Hf2Ta3Nb3C8 (Cm) by PET-OMat-S (machine-learned potential) => arithmetic mean of the Voigt and Reuss shear moduli 177.1 GPa, Hill Young's modulus EH 438.6 GPa, isotropic Poisson ratio (VRH) 0.238
Fe2Ni3 (C2/m, monoclinic) by MACE-MPA-0 (machine-learned potential) => arithmetic mean of the Voigt and Reuss shear moduli 82.19 GPa, Hill Young's modulus EH 214.4 GPa, isotropic Poisson ratio (VRH) 0.304, longitudinal wave speed cL in a polycrystal 5.888 km s⁻¹, S-wave velocity of the polycrystalline material 3.123 km s⁻¹, elastic Debye temperature θD 462.5 K
HfN8Sn3Zr2 (C2/m, monoclinic) by PET-OMat-S (machine-learned potential) => arithmetic mean of the Voigt and Reuss shear moduli 91.35 GPa, Hill Young's modulus EH 232.5 GPa, Γ-point frequency of the computational cell's topmost phonon branch 707.4 cm^-1, alloy formation enthalpy from the R-3m parent compounds Hf3Sn3N8 and Zr3Sn3N8 0.319 meV/atom, isotropic Poisson ratio (VRH) 0.273, longitudinal wave speed cL in a polycrystal 6.378 km s⁻¹
AlAs3GaIn2Sb (Pmm2, orthorhombic) by PET-MAD-S 1.6 (machine-learned potential) => arithmetic mean of the Voigt and Reuss shear moduli 30.00 GPa, Hill Young's modulus EH 76.50 GPa, Γ-point frequency of the computational cell's topmost phonon branch 334.0 cm^-1, alloy formation enthalpy from the Pmm2 parent compounds In2Ga2As3Sb and In2Al2As3Sb -9.924 meV/atom, isotropic Poisson ratio (VRH) 0.275, Vickers hardness predicted by an empirical model 4.530 GPa
Al2AsSb (Cm) by PBE => arithmetic mean of the Voigt and Reuss shear moduli 33.19 GPa, Hill Young's modulus EH 83.17 GPa
Fe2NiPt (Pmmm, orthorhombic) by EAM (force field) => arithmetic mean of the Voigt and Reuss shear moduli 42.70 GPa, Hill Young's modulus EH 118.0 GPa
Ge2ScV (Pmn2_1, orthorhombic) by PET-OMat-S (machine-learned potential) => arithmetic mean of the Voigt and Reuss shear moduli 62.12 GPa, Hill Young's modulus EH 157.9 GPa
CaO6SrTi2 (Fm-3m, cubic) by MACE-MPA-0+D3(BJ) (machine-learned potential) => arithmetic mean of the Voigt and Reuss shear moduli 109.9 GPa, Hill Young's modulus EH 275.0 GPa
Mo3S6Se2Ti (Cm, monoclinic) by PET-MAD-S 1.6+D3(BJ) (machine-learned potential) => arithmetic mean of the Voigt and Reuss shear moduli 26.92 GPa, Hill Young's modulus EH 66.64 GPa, isotropic Poisson ratio (VRH) 0.238
AgCu3I4 (P-43m, cubic) by MACE-MPA-0 (machine-learned potential) => arithmetic mean of the Voigt and Reuss shear moduli 10.34 GPa, Hill Young's modulus EH 28.27 GPa, Γ-point frequency of the computational cell's topmost phonon branch 127.0 cm^-1, alloy formation enthalpy from the F-43m parent compounds CuI and AgI 10.37 meV/atom
YAlO3 (yttrium orthoaluminate) (R32, rhombohedral) by MACE-MPA-0+D3(BJ) (machine-learned potential) => arithmetic mean of the Voigt and Reuss shear moduli 78.52 GPa, Hill Young's modulus EH 205.8 GPa, second-order elastic constant C11 317.8 GPa, second-order elastic constant C12 145.2 GPa, second-order elastic constant C13 122.2 GPa, second-order elastic constant C33 238.1 GPa
3C-silicon carbide by GFN1-xTB (tight binding) => arithmetic mean of the Voigt and Reuss shear moduli 137.3 GPa, Hill Young's modulus EH 336.7 GPa, ΔH_mix from the Fd-3m end members C and Si 27.48 meV/atom, isotropic Poisson ratio (VRH) 0.226, longitudinal wave speed cL in a polycrystal 11.46 km s⁻¹, S-wave velocity of the polycrystalline material 6.819 km s⁻¹ [measured: shear modulus = 192 GPa (zinc blende (3C, beta), quoted earlier experiment), Young's modulus = 460 GPa (β, single crystal, nanoindentation), Poisson's ratio = 0.14 (3C (β)), longitudinal speed of sound = 11.2 km/s (cubic); SiC (phase not stated): transverse speed of sound = 7.27 km/s (approximate)]
Al2CdGa2O8Zn (C2/m, monoclinic) by MACE-MPA-0 (machine-learned potential) => arithmetic mean of the Voigt and Reuss shear moduli 75.53 GPa, Hill Young's modulus EH 198.5 GPa, Γ-point frequency of the computational cell's topmost phonon branch 687.6 cm^-1, alloy formation enthalpy from the C2/m parent compounds CdZnGa4O8 and CdZnAl4O8 11.58 meV/atom
Zn3Hg3S4Se2 (P1) by Stillinger-Weber (force field) => arithmetic mean of the Voigt and Reuss shear moduli 28.66 GPa, Hill Young's modulus EH 76.20 GPa, Γ-point frequency of the computational cell's topmost phonon branch 428.3 cm^-1, alloy formation enthalpy from the Cm parent compounds Hg3S2Se and Zn3S2Se 15.71 meV/atom
LiNaNb2O6 (R3, rhombohedral) by PET-OMat-S (machine-learned potential) => arithmetic mean of the Voigt and Reuss shear moduli 33.97 GPa, Hill Young's modulus EH 88.41 GPa, alloy formation enthalpy from the R-3 parent compounds LiNbO3 and NaNbO3 9.390 meV/atom, isotropic Poisson ratio (VRH) 0.301, longitudinal wave speed cL in a polycrystal 5.387 km s⁻¹, S-wave velocity of the polycrystalline material 2.873 km s⁻¹
Ge3Sn2SiN8 (C2) by PET-MAD-S 1.6 (machine-learned potential) => arithmetic mean of the Voigt and Reuss shear moduli 89.20 GPa, Hill Young's modulus EH 230.5 GPa, Γ-point frequency of the computational cell's topmost phonon branch 863.9 cm^-1, alloy formation enthalpy from the C2 parent compounds Ge3Si3N8 and Ge3Sn3N8 3.397 meV/atom, isotropic Poisson ratio (VRH) 0.292, Vickers hardness predicted by an empirical model 13.47 GPa
MgZnO2 (P-4m2) by MACE-MPA-0 (machine-learned potential) => arithmetic mean of the Voigt and Reuss shear moduli 43.75 GPa, Hill Young's modulus EH 117.0 GPa, second-order elastic constant C11 206.8 GPa, second-order elastic constant C12 60.45 GPa, second-order elastic constant C13 105.4 GPa, second-order elastic constant C33 131.4 GPa
In2AlGa5N2As6 (Cm) by PET-OMAD-S (machine-learned potential) => arithmetic mean of the Voigt and Reuss shear moduli 38.50 GPa, Hill Young's modulus EH 98.71 GPa, Γ-point frequency of the computational cell's topmost phonon branch 622.7 cm^-1, alloy formation enthalpy from the Pmm2 parent compounds InGa3NAs3 and InAl3NAs3 -8.041 meV/atom
CdHgTe2 (P-4m2, tetragonal) by Stillinger-Weber (force field) => arithmetic mean of the Voigt and Reuss shear moduli 17.07 GPa, Hill Young's modulus EH 45.15 GPa, alloy formation enthalpy from the F-43m parent compounds CdTe and HgTe 0.02 meV/atom, isotropic Poisson ratio (VRH) 0.323, longitudinal wave speed cL in a polycrystal 3.059 km s⁻¹, S-wave velocity of the polycrystalline material 1.565 km s⁻¹
PbSn4SeTe4 (I4/mmm) by PBE => arithmetic mean of the Voigt and Reuss shear moduli 27.42 GPa, Hill Young's modulus EH 68.25 GPa, second-order elastic constant C11 78.24 GPa, second-order elastic constant C12 47.93 GPa, second-order elastic constant C13 7.52 GPa
CN2Nb3 (P-6m2, hexagonal) by SevenNet-l3i5 (machine-learned potential) => arithmetic mean of the Voigt and Reuss shear moduli 152.8 GPa, Hill Young's modulus EH 393.6 GPa, second-order elastic constant C11 483.5 GPa, second-order elastic constant C12 196.9 GPa, second-order elastic constant C13 187.1 GPa, second-order elastic constant C33 710.1 GPa
GaN5Sc4 (C2/m, monoclinic) by PET-OMat-S (machine-learned potential) => arithmetic mean of the Voigt and Reuss shear moduli 123.6 GPa, Hill Young's modulus EH 305.2 GPa
HfPt2Se5Te (Cm) by PBEsol => arithmetic mean of the Voigt and Reuss shear moduli 18.68 GPa, Hill Young's modulus EH 46.92 GPa, isotropic Poisson ratio (VRH) 0.256, longitudinal wave speed cL in a polycrystal 2.564 km s⁻¹, S-wave velocity of the polycrystalline material 1.469 km s⁻¹, elastic Debye temperature θD 170.2 K
C3GeSi4 (P-43m, cubic) by PBE => arithmetic mean of the Voigt and Reuss shear moduli 109.5 GPa, Hill Young's modulus EH 265.1 GPa, alloy formation enthalpy from the F-43m parent compounds SiGe and SiC 403.1 meV/atom, isotropic Poisson ratio (VRH) 0.211, Vickers hardness predicted by an empirical model 16.53 GPa, longitudinal wave speed cL in a polycrystal 9.150 km s⁻¹
BaO6PbSn2 (Fm-3m, cubic) by PBEsol => arithmetic mean of the Voigt and Reuss shear moduli 92.21 GPa, Hill Young's modulus EH 231.3 GPa, Γ-point frequency of the computational cell's topmost phonon branch 763.4 cm^-1
CSiTi2 (P2_1/m, monoclinic) by PET-OMAD-S (machine-learned potential) => arithmetic mean of the Voigt and Reuss shear moduli 94.11 GPa, Hill Young's modulus EH 237.8 GPa
Sc2GaAlO6 (R3) by MACE-MPA-0 (machine-learned potential) => arithmetic mean of the Voigt and Reuss shear moduli 87.38 GPa, Hill Young's modulus EH 224.7 GPa, second-order elastic constant C11 336.1 GPa, second-order elastic constant C12 156.0 GPa, second-order elastic constant C13 97.02 GPa, second-order elastic constant C33 240.9 GPa
InAl3Ga2N6 (Cm) by PBEsol => arithmetic mean of the Voigt and Reuss shear moduli 99.19 GPa, Hill Young's modulus EH 252.2 GPa, alloy formation enthalpy from the Cm parent compounds InGa5N6 and InAl5N6 -0.677 meV/atom
Ge2Hf3O16Si2Sn (P1, triclinic) by MACE-MPA-0 (machine-learned potential) => arithmetic mean of the Voigt and Reuss shear moduli 13.20 GPa, Hill Young's modulus EH 30.21 GPa, Γ-point frequency of the computational cell's topmost phonon branch 973.3 cm^-1
As4Be3LaY (P-6m2, hexagonal) by MACE-MPA-0 (machine-learned potential) => arithmetic mean of the Voigt and Reuss shear moduli 32.76 GPa, Hill Young's modulus EH 83.04 GPa, second-order elastic constant C11 113.6 GPa, second-order elastic constant C12 38.41 GPa, second-order elastic constant C13 28.27 GPa, second-order elastic constant C33 119.0 GPa
CaCl4Mg (C2/m, monoclinic) by PBE+D3(BJ) => arithmetic mean of the Voigt and Reuss shear moduli 10.73 GPa, Hill Young's modulus EH 27.14 GPa, alloy formation enthalpy from the P-3m1 parent compounds MgCl2 and CaCl2 20.97 meV/atom, isotropic Poisson ratio (VRH) 0.264
InGa5N6 (Cm) by PBEsol => arithmetic mean of the Voigt and Reuss shear moduli 93.71 GPa, Hill Young's modulus EH 238.9 GPa